Simulation summary

Y2Zn2Al (space group P4/mbm), (100) facet, 10.4 Å slab by HSE06 hybrid DFT -> calculated VBM–CBM gap 0.00 eV
TiAg2Al (space group P4/mmm), (110) facet, 4.2 Å slab by DFT (PBEsol) -> calculated VBM–CBM gap 0.00 eV
CdTe (space group Pbca), (110) facet, 9.0 Å slab by DFT-LDA -> calculated VBM–CBM gap 1.12 eV; vs experiment: bulk CdTe (F-43m): band gap 1.51 eV (single crystal, 300 K, optical absorption)
Ga6Sn (space group P4/nbm) by DFT (PBEsol) -> calculated VBM–CBM gap 0.00 eV
GaN (space group P-6m2) by DD-r²SCANH -> calculated VBM–CBM gap 2.92 eV; vs experiment: GaN (2H, P63mc): band gap 3.4 eV
Sn2Te2Se (space group R-3m) by HSE06 hybrid DFT -> calculated VBM–CBM gap 0.00 eV
Ti4Ru3Ag (space group Fmmm) by DFT (PBEsol) -> calculated VBM–CBM gap 0.00 eV
ordered Cs0.5Rb0.5Na2As0.25P0.75 (space group Fmm2) by M06-SX -> calculated VBM–CBM gap 0.56 eV